Computed values

Be$_{2}$GaTi$_{3}$ [#164] by DFT (PBEsol) -> near-Fermi-level density of states (DOS, window half-width ≈ 0.4 eV) 0.676 states/eV per atom, energy relative to the composition-weighted average of BeTi and GaTi in their Pm$\bar{3}$m forms 3.658 meV atom⁻¹
(11$\bar{2}$0)-oriented PbGeSi$_{4}$ surface [#156], 6.1 Å thick film by DFT (r2SCAN) -> workfunction 4.64 eV
LiNbO3-type magnesium metasilicate, neutral Si vacancy (V$_{\mathrm{Si}}$), 40-atom supercell, elemental reference states by DFT (PBEsol) -> formation enthalpy 13.56 eV
ordered MoS$_{0.75}$Te$_{1.25}$ [#156], neutral O at an interstitial site (O$_{\mathrm{i}}$), cell size N$_{atoms}$ = 36 by DFT (PBE) -> calculated E$_{LUMO}$ − E$_{HOMO}$ 0.019 eV
Si2CGe [R3m], (11-20) surface, 3.5 Å film by DFT (PBE) -> calculated lowest direct bandgap 0.966 eV
KCl, (110) film, about 8 Å thick by PBE+D3(BJ) -> VBM depth below vacuum 5.28 eV
MnNi2TiO6 [R3], Co substituting for Ni (site 1 of 2), 1 in 8 by DFT (PBEsol) (remark: doubtful) -> net spin magnetization integrated over the cell 4.999 Bohr magnetons
Al$_{3}$P$_{2}$As [#44] by HSE06@PBE -> calculated lowest direct bandgap 2.300 eV
GaAl2Sb3 [P3m1], (11-20) surface, 4.4 Å film by PBE+D3 (remark: doubtful: it includes the strain energy of another functional's geometry) -> specific surface energy 0.56 J m⁻²
SnGeSi$_{6}$O$_{16}$ [#71] by DFT (PBE) (remark: doubtful: it includes the strain energy of another functional's geometry) -> ΔE$_{f}$ -2.18 eV/atom
ZrTi$_{2}$C$_{3}$ [#164], neutral Zr vacancy (V$_{\mathrm{Zr}}$), 24-atom supercell, elemental reference states by r2SCAN+SOC (remark: doubtful: it includes the strain energy of another functional's geometry) -> formation enthalpy 8.96 eV
LiScBiNbO$_{6}$ [#6] by DFT (PBEsol) -> calculated E$_{g}$ 2.86 eV
Ga$_{4}$AlN$_{3}$P$_{2}$ [#160], Si substituting for N (Si$_{\mathrm{N}}$) (next to 1 Al and 3 Ga), doped with 16.7% silicon by PBE+D3 -> near-Fermi-level density of states (DOS, window half-width ≈ 0.4 eV) 0.091 states/eV per atom
Li$_{2}$TaNbO$_{6}$ [#146] by DFT (PBE) -> G$_{Hill}$ 32.73 GPa, Hill-averaged Young's modulus 86.77 GPa, energy relative to the composition-weighted average of LiNbO$_{3}$ and LiTaO$_{3}$ in their R$\bar{3}$ forms 1.096 meV atom⁻¹
B2 AlRu [Pm-3m] by rev-vdW-DF2 -> near-Fermi-level density of states (DOS, window half-width ≈ 0.4 eV) 0.747 states/eV per atom
CdZnSeTe [R3m], (11-20) surface, 4.3 Å film by DFT (PBE) -> VBM depth below vacuum 5.58 eV
Sn$_{2}$GeSiO$_{8}$ [#65], neutral O vacancy (V$_{\mathrm{O}}$) (next to 1 Ge, 1 Si and 1 Sn), 24-atom supercell, elemental reference states by AM05 (remark: doubtful: it includes the strain energy of another functional's geometry) -> formation enthalpy 3.36 eV
Co$_{2}$NiSi$_{6}$ [#71] by PET-MAD-S 1.6 (machine-learned potential) -> mean atomic volume 12.6 Å³ per atom
Ni2MnIn [Fm-3m] by DFT (PBE) -> mean atomic volume 13.9 Å³ per atom; vs lab value: volume 14.01 Å³/atom (diffraction)
Au$_{5}$CuSn$_{6}$ [#12] by DFT (PBEsol) -> lowest ω$_{opt}$(Γ) (< 0 if imaginary) 31.63 1/cm
PtNi$_{3}$ [#12] by DFT (PBEsol) (remark: doubtful: it includes the strain energy of another functional's geometry) -> ΔE$_{f}$ -0.02 eV/atom
BaTeO3 [P21/m], (001) surface, 6.8 Å film by SCAN (remark: doubtful: it includes the strain energy of another functional's geometry) -> specific surface energy 0.21 J m⁻²
AgAl$_{5}$ [#12], Cd substituting for Ag (Cd$_{\mathrm{Ag}}$), 1 out of 6 by DFT (PBEsol) -> near-Fermi-level density of states (DOS, window half-width ≈ 0.4 eV) 0.371 states/eV per atom
AuAgIn [#216], neutral Ag vacancy (V$_{\mathrm{Ag}}$), 24-atom supercell, elemental reference states by DFT (PBEsol) -> formation enthalpy 0.63 eV